Calculations on Pb₂GaAlS₅ [Cmc2₁] with DFT-r2SCAN yield an atomic volume of 22.5 Å^3/atom.
Calculations on LuCoH₃ [Cmcm] with r2SCAN shifted to the HSE06 gap yield a long-wavelength limit of the optical refractive index n∞ of 3.73, an electronic contribution to the dielectric constant of 13.9, an optical constant n at 589 nm of 5.06, a long-wavelength refractive-index anisotropy of 0.609, a double refraction for 589 nm light of 2.168 and an E_onset (direct absorption, α = 1/μm) of 1.02 eV.
With DFT-r2SCAN, we obtain for Ta₂VCr₃ [R-3m] a closest Cr–Cr contact distance of 2.44 Å, a nearest-neighbour V–Cr distance of 2.47 Å and a nearest-neighbour Ta–V distance of 2.87 Å.
Calculations on LiPrGe [P-62m] with DFT-r2SCAN yield a density of electronic states at εF of 0.023 per eV per atom.
With DFT-r2SCAN, we obtain for BaCu₂Ga₃ [P6/mmm] a spectral width of the indefinite-permittivity range of 0.00 eV and a ⟨ε2^inter⟩ (800–2500 nm) of 33.
With r2SCAN+rVV10, we obtain for GeH₂I₂ [C2/m] a ΔE_hull of 19 meV atom⁻¹, an energy of cohesion of 2.50 eV atom⁻¹, a density of 3.91 g/cm³ and an E_form (SOC) of -0.160 eV atom⁻¹.
Calculations on Pd₈Pt₂Ag [C2/m] with DFT-r2SCAN yield an atomic volume of 15.2 Å^3/atom.
With r2SCAN+U, we obtain for MgNiP₂O₇ [C2] a hydrostatic pressure coefficient of the energy gap of 31.6 meV/GPa, a calculated hydrostatic deformation potential of the gap (dE_g/dlnV) of -4.38 eV, a calculated direct band gap deformation potential ∂Eg,dir/∂ln V of -4.44 eV, a logarithmic derivative of the magnetic moment with respect to volume of -0.02 and a bulk modulus of 138 GPa.
With r2SCAN+U, we obtain for V₄O₅F₇ [P1] a ΔE_hull of 5 meV atom⁻¹ and a density of 3.48 g/cm³.
With DFT-r2SCAN, we obtain for FeAuSn₂ [P-3m1] a ΔEf of 0.02 eV atom⁻¹.
With r2SCAN+U, we obtain for MnMoO₄ [Cmcm] an atomic volume of 14.1 Å^3/atom. Measurements on MnMoO4 (C2/m) find a volume of 14.23 Å³/atom (diffraction).
Calculations on La₈CoNiPt₂ [P2/m] with DFT-r2SCAN yield a net magnetization of 0.024 T and a Fermi-level spin polarization of 4 %.
Calculations on Sr5TeSe4 [I4/m] with r2SCAN+rVV10 yield an effective mass of holes in the a–b plane of 0.78 m₀ and an effective hole mass along the crystallographic c axis of 0.86 m₀.
Calculations on CoRuAl₂ [P4/mmm] with DFT-r2SCAN yield a magnetization M of 0.00 μB/atom.
With r2SCAN+U, we obtain for Sr2EuCu2GaO7 [Ima2] a net magnetization of 0.41 T.
Calculations on NaZn(SO₄)F [C2/c] with DFT-r2SCAN yield an incompressibility of 71 GPa.
Calculations on Cr₂UTcO₈ [Cmmm] with r2SCAN+U yield an energy separation to the next valence band of the same spin of 0.56 eV.
Calculations on BaMgO₂ [Cmcm] with DFT-r2SCAN yield a zz component of the Ba electric-field-gradient tensor in its principal axis system of 5.58 ×10²¹ V/m², an EFG asymmetry parameter η at the Ba site of 0.64, an abs(CQ) for Ba of 31.8 MHz, a Ba NQR frequency ν_NQR (highest line) of 17.0 MHz, a zz component of the Mg electric-field-gradient tensor in its principal axis system of -0.43 ×10²¹ V/m² and an EFG asymmetry parameter η at the Mg site of 0.19.
With DFT-HSE06, we obtain for C₇H₄Ag₂O₆S [C2/c] a calculated Eg (direct) of 3.99 eV and a calculated band gap including spin-orbit coupling of 3.94 eV.
Calculations on the 121Sb Mössbauer resonance in CsRb₂AlSb₂ [Ibam] with r2SCAN+rVV10 yield a δ(Sb) relative to InSb of 0.83 mm/s, a nuclear quadrupole coupling constant of antimony of 7.63 mm/s, a zz component of the Sb electric-field-gradient tensor in its principal axis system of -17.4 ×10²¹ V/m² and an EFG asymmetry parameter η at the Sb site of 0.39.
With DFT-r2SCAN, we obtain for AcNiSi₃ [I4mm] an interband imaginary permittivity ε″ at 0.5 eV of 29, an interband imaginary permittivity ε″ at 0.75 eV of 33, an interband imaginary permittivity ε″ at 1 eV of 28, an interband imaginary permittivity ε″ at 1.25 eV of 28, an interband imaginary permittivity ε″ at 1.5 eV of 23 and an interband imaginary permittivity ε″ at 2 eV of 26.
With r2SCAN+rVV10, we obtain for C2H6O2S [Cmcm] a hydrostatic pressure coefficient of the energy gap of 99.9 meV/GPa, a calculated hydrostatic deformation potential of the gap (dE_g/dlnV) of -1.39 eV, a calculated direct band gap deformation potential ∂Eg,dir/∂ln V of -1.39 eV and a bulk modulus of 13.9 GPa.
With DFT-r2SCAN, we obtain for Ta₆Mo₅Zn [Immm] an average QTAIM charge of Ta of 0.60 e, an average QTAIM charge of Mo of -0.62 e and an average QTAIM charge of Zn of -0.50 e.
With r2SCAN+rVV10, we obtain for Ba₃Sr₃As₂P₄ [P-62m] a zz component of the Ba electric-field-gradient tensor in its principal axis system of -6.03 ×10²¹ V/m², an EFG asymmetry parameter η at the Ba site of 0.46, an abs(CQ) for Ba of 34.4 MHz, a Ba NQR frequency ν_NQR (highest line) of 17.8 MHz, a zz component of the Sr electric-field-gradient tensor in its principal axis system of -1.93 ×10²¹ V/m² and an EFG asymmetry parameter η at the Sr site of 0.81.
With DFT-r2SCAN, we obtain for Fe4Co5 [I4/mmm] a nearest-neighbour Fe–Co distance of 2.44 Å.
Calculations on LaAc5P6 [C2/m] with r2SCAN+rVV10 yield a ΔE_hull of 6 meV atom⁻¹, an energy of cohesion of 5.48 eV atom⁻¹, a density of 6.62 g/cm³ and an E_form (SOC) of -1.751 eV atom⁻¹.
Calculations on Pd₅Bi [Cmmm] with DFT-r2SCAN yield a C11 of 196 GPa, a C12 of 138 GPa, a C13 of 127 GPa, a C22 of 184 GPa, a C23 of 148 GPa and a C33 of 194 GPa.
With DFT-r2SCAN, we obtain for Ti₃Al₂ [R-3m] a small-sphere absorption in water over the 400–700 nm range of 13 μm²/μm³ and a small-sphere absorption in water over the 700–1350 nm range of 4.5 μm²/μm³.
With DFT-HSE06, we obtain for Na2Hf(OH)6 [R-3] a calculated electronic band gap of 6.54 eV.
With DFT-r2SCAN, we obtain for SrRh₂InSi [P4/nmm] an incompressibility of 115 GPa.
Calculations on Y₂ScNi₉ [R-3m] with r2SCAN+SOC yield an anisotropy constant K of -0.19 MJ/m³, a magnetocrystalline anisotropy (MCA) of -0.024 meV per magnetic atom and a magnetic polarization J (spin only) of 0.15 T.
Calculations on Ca₁₂Be₁₇O₂₉ [F-43m] with DFT-r2SCAN yield a mean Bader atomic volume of calcium of 11.7 Å^3, a mean Bader atomic volume of beryllium of 1.5 Å^3 and a mean Bader atomic volume of oxygen of 16.3 Å^3.